Simulation summary

Ru3Co2Al5 in P4/mmm by rSCAN → V/N 12.5 A^3/atom
Ag2Ga2SeSTe2 in C2, +0.5% biaxial strain in the (001) plane by MACE-MPA-0 (machine-learned potential) → E(ε) − E(0) 0.228 meV per atom, direction-averaged in-plane stress σip (positive for tension) 0.266 GPa
RbMgH2F in P4/mmm, #123, under uniaxial strain of +2.25% in the [110] direction by PBEsol+D4 → theoretical minimum direct band gap 3.563 eV
Bi2O2Se in I4/mmm, #139, under +3.6% shear between [100] and [001] by DD-PBE0 → theoretical electronic band gap 0.83 eV
AuInAg2 in P4mm, #99, lattice parameters set to AuInSn2 values by r²SCAN → electronic DOS in a window of about ±0.2 eV centered on the Fermi energy 0.345 states/eV per atom
HgSiS in Pmn2_1, #31 by r²SCAN → lowest Γ-point phonon frequency excluding acoustic modes (imaginary reported as negative) 23.89 cm^-1
rhombohedral BaTiO3, under uniaxial strain of -0.8% in the [1-100] direction by GGA-PBEsol → V/N 12.6 A^3/atom; vs experiment: unstrained BaTiO3 (R3m): volume = 12.84 Å³/atom (diffraction)
ZrTiHf2O8 in C222, #21, lattice parameters set to ZrTiGe2O8 values by HSE → theoretical minimum direct band gap 5.042 eV
Zn4S2SeTe in I-4, #82 by Stillinger-Weber (force field) → modulus of rigidity (Hill average) 34.96 GPa, VRH Young's modulus 91.81 GPa, elastic constant C11 117.4 GPa, elastic constant C12 63.45 GPa, elastic constant C13 64.18 GPa, elastic constant C33 117.6 GPa
zinc-blende BP, under uniaxial strain of -1.6% in the [001] direction by GGA-PBEsol → V/N 11.4 A^3/atom; vs experiment: unstrained BP (F-43m): volume = 11.68 Å³/atom (diffraction)
L12 Ni3Co in Pm-3m, #221 by r2SCAN+rVV10 (remark: doubtful: the cells may be in different spin or electronic states, so their differences needn't come from the stated change) → magnetic moment per atom 1.03 μB per atom; vs experiment: Co0.25Ni0.75 (alloy, fcc, Fm-3m): saturation moment per atom = 0.876 μB (298 K)
Fe2Pd4CuPt in Cmmm, #65, under an applied pressure of 4 GPa by MACE-MPA-0 (machine-learned potential) (remark: without LO-TO splitting) → highest Γ-point phonon frequency 244 cm^-1
Ti4TaMo3Al2 in P4mm, #99 by HSE → theoretical electronic band gap 0.00 eV
Zn2HgO3 in R-3m, #166 by SevenNet-0 (machine-learned potential) → V/N 12.7 A^3/atom
InAsO2 in R-3m, #166, lattice parameters set to InScO2 values by HSE → lowest Γ-point phonon frequency excluding acoustic modes (imaginary reported as negative) -144.9 cm^-1
Si5C2Ge3 in R3m by GGA-PBEsol → electronic DOS in a window of about ±0.2 eV centered on the Fermi energy 0.163 states/eV per atom, modulus of rigidity (Hill average) 49.75 GPa, VRH Young's modulus 127.0 GPa, elastic constant C11 133.2 GPa, elastic constant C12 52.77 GPa, elastic constant C13 65.90 GPa